- (110) B2 RuSi surface, 10.3 Å thick: DFT-PBEsol calculated electronic band gap 0.00 eV; vs experiment: bulk RuSi (P213): band gap 0.26 eV (electrical transport)
- Al5As4Sb in R3m, (11-20) surface, 8.2 Å film: DFT-HSE06 calculated electronic band gap 1.53 eV
- monoclinic Ge2Si4W3 in C2/m: r2SCAN+SOC calculated electronic band gap 0.00 eV
- (010) monoclinic AlCu3 surface in P21/m, 8.1 Å thick: DFT-PBEsol calculated electronic band gap 0.00 eV
- (100) tetragonal Cd2Se3Zn surface in I-4m2, 4.3 Å thick: DFT-PBE calculated electronic band gap 1.92 eV; vs experiment: bulk Cd2Se3Zn (alloy, P63mc): band gap 1.99 eV (295 K, photoluminescence)
- (100) tetragonal Ni2Si2Y surface in I4/mmm, 5.9 Å thick: DFT-r2SCAN calculated electronic band gap 0.00 eV
- (001) alpha-cristobalite silicon(IV) oxide surface in P43212, 5.3 Å thick: HSE06@PBE calculated electronic band gap 5.25 eV; vs experiment: bulk SiO2 (quartz, P3121): band gap 9.0 eV (approximate)
- MoGe2 in Pnma, (001) surface, 12.8 Å film: DFT (LDA) calculated electronic band gap 0.00 eV; vs experiment: bulk MoGe2 (phase not stated): band gap 0 eV (metallic, no gap)
- triclinic ordered LaB2O4Br0.5Cl0.5 in P1: r2SCAN+D4 calculated electronic band gap 4.55 eV
- monoclinic S2Se2SnTi in Pm, two-dimensional (2D) nanosheet, 2 ML: DFT (LDA) calculated electronic band gap 0.00 eV
- AlN in F-43m: DFT-HSE06 calculated electronic band gap 4.57 eV; vs experiment: band gap 5.34 eV (zinc blende, indirect)
- tetragonal perovskite sodium metatantalate: PBEsol+SOC calculated electronic band gap 2.14 eV; vs experiment: NaTaO3 (perovskite, Pnma): band gap 4.0 eV (approximate)
- (010) orthorhombic C3Ge2Sn surface in Imm2, film thickness: 20.0 Å, termination: H: HSE06@PBE calculated electronic band gap 2.38 eV
- orthorhombic PbSe (lead monoselenide) in Cmcm, two-dimensional (2D) nanosheet, 1 monolayer: HSE06@PBE calculated electronic band gap 1.70 eV; vs experiment: bulk PbSe (NaCl type, Fm-3m): band gap 0.26 eV (at L)
- rhombohedral Sb2SeTe2 in R3m, two-dimensional (2D) nanosheet, 1 monolayer: DFT-HSE06 calculated electronic band gap 1.14 eV; vs experiment: bulk Sb2SeTe2 (alloy, R-3m): band gap 0.24 eV (300 K, infrared transmission)
- GaAl4Sb5 in Imm2, (010) surface, 10.9 Å film: revTPSS calculated electronic band gap 0.56 eV; vs experiment: Al0.8Ga0.2Sb (alloy, F-43m): band gap 1.49 eV (300 K, cast ingot, p-type 8.6e17 to 2.8e18 cm-3, optical)
- (110) cubic IrSn2 surface in Fm-3m, 11.2 Å thick: DFT (LDA) calculated electronic band gap 0.00 eV; vs experiment: bulk IrSn2 (Fm-3m): band gap 0 eV (a metal, no gap)
- (110) half-Heusler FeSbTa surface, 10.4 Å thick: DFT-PBEsol calculated electronic band gap 0.00 eV; vs experiment: bulk FeSbTa (F-43m): band gap 0.53 eV (room-temperature FTIR reflectance)
- rhombohedral GeSe in R3m, sheet, 2 layers: HSE06@PBE calculated electronic band gap 1.55 eV; vs experiment: GeSe (Pnma): band gap 1.26 eV (nanostructure, 4 layers, diffuse reflectance)
- (11-20) trigonal ordered Mg0.5Cd0.5S surface in P3m1, 6.1 Å thick: PBE+D3 calculated electronic band gap 2.59 eV
- ordered GaTe0.75S0.25, two-dimensional (2D) nanosheet: HSE06@PBE calculated electronic band gap 1.74 eV
- monoclinic AsGaIn2P2 in Cc: PBE+D3 calculated electronic band gap 0.69 eV
- (10-10) hexagonal AgCo surface in P63/mmc, 6.9 Å thick: DFT-PBEsol calculated electronic band gap 0.00 eV
- HfTi2SiO8 in Pm: PBE0 calculated electronic band gap 4.16 eV
- BiGeSbSe2Te2, two-dimensional (2D) nanosheet: HSE06@PBE calculated electronic band gap 1.25 eV
- orthorhombic germanium(II) sulfide, two-dimensional (2D) nanosheet, 5 ML: rev-vdW-DF2 calculated electronic band gap 1.24 eV; vs experiment: GeS (Pnma): band gap 1.6 eV (nanostructure, 60 layers, absorption edge)
- HgCdS2 in P63mc, (10-10) surface, 3.6 Å film: DFT-PBEsol calculated electronic band gap 1.21 eV
- orthorhombic dicadmium stannate: DFT-PBE calculated electronic band gap 0.52 eV
- (11-20) rhombohedral C2ScTa surface in R-3m, 6.4 Å thick: DFT-PBE calculated electronic band gap 0.00 eV
- (0001) hexagonal germanium(IV) oxide surface, 17.1 Å thick: DFT-HSE06 calculated electronic band gap 5.09 eV; vs experiment: bulk GeO2 (hexagonal, quartz type, P3121): band gap 6.6 eV
- orthorhombic BaI2 (barium diiodide) in Pnma: DFT-PBEsol calculated electronic band gap 3.26 eV
- orthorhombic B4MoNb in Immm: DFT-PBEsol calculated electronic band gap 0.00 eV